According to r²SCAN, YLuO$_3$ in P3m1 (-2% biaxial strain in the (0001) plane) has a volume per atom of 12.9 A^3/atom.

According to GGA-PBE, CaCu5-type LaCo5 in P6/mmm (at 12 GPa) has an average DOS within approximately ±0.2 eV of the Fermi level of 1.507 states/eV per atom, a spin polarisation in the vicinity of the Fermi level of -79.03 % and a maximum local spin moment of 1.474 μB. In the lab, LaCo5 (P6/mmm) at ambient pressure shows an ordered moment of 1.6 μB (for Co, 293 K, time-of-flight neutron powder diffraction).

At the HSE level, chalcopyrite CuAlSe2 in I-42d shows a theoretical bandgap of 2.26 eV. As measured, it has a band gap of 2.67 eV (direct).

According to PET-OMAD-S (machine-learned potential), LiMgSn in P6$_3$/mmc has a G$_{VRH}$ of 16.39 GPa, a polycrystalline Young's modulus (Hill) of 42.70 GPa, an elastic tensor component C$_{11}$ of 65.99 GPa, an elastic tensor component C$_{12}$ of 42.48 GPa, an elastic tensor component C$_{13}$ of 10.56 GPa and an elastic tensor component C$_{33}$ of 69.07 GPa.

According to MACE-MPA-0 (machine-learned potential), SnC$_2$O$_6$ in C222 (remark: doubtful: it relaxed to a cell whose proportions differ from the given one's by over 8%) has a frequency of the lowest Γ-point optical mode (negative values denote imaginary frequencies) of -137.3 cm-1.

According to PET-OMat-S (machine-learned potential), Ni2GeO4 in Fd-3m (+1.6% biaxial strain in the (001) plane) has a total energy per atom referenced to zero strain of 4.174 meV atom⁻¹ and an average in-plane normal stress (+ tensile, − compressive) of 4.006 GPa.

At the DFT-LDA level, Fe3CoNi3 in Imm2 shows a total magnetic moment per atom of 1.52 μB/atom.

According to DFT-LDA, TiPtNi$_2$Si$_4$ in Pm (at 10 GPa) has an average DOS within approximately ±0.2 eV of the Fermi level of 0.529 states/eV per atom.

At the GGA-PBE level, a two-dimensional crystal of NbMoS$_3$Se shows an average DOS within approximately ±0.2 eV of the Fermi level of 0.468 states/eV per atom.

According to GGA-PBEsol, rock-salt indium(III) nitride has a G$_{VRH}$ of 104.8 GPa, a polycrystalline Young's modulus (Hill) of 263.1 GPa, an elastic tensor component C$_{11}$ of 287.8 GPa, an elastic tensor component C$_{12}$ of 124.9 GPa, an elastic tensor component C$_{44}$ of 124.1 GPa and a ν$_H$ of 0.255.

According to DFT-LDA, HfZrTiN3 in P3m1 has a heat of formation of -2.20 eV atom⁻¹.

According to DFT-LDA, In$_2$GaAlO$_6$ in P$\bar{6}$m2 has a theoretical smallest direct gap of 2.091 eV.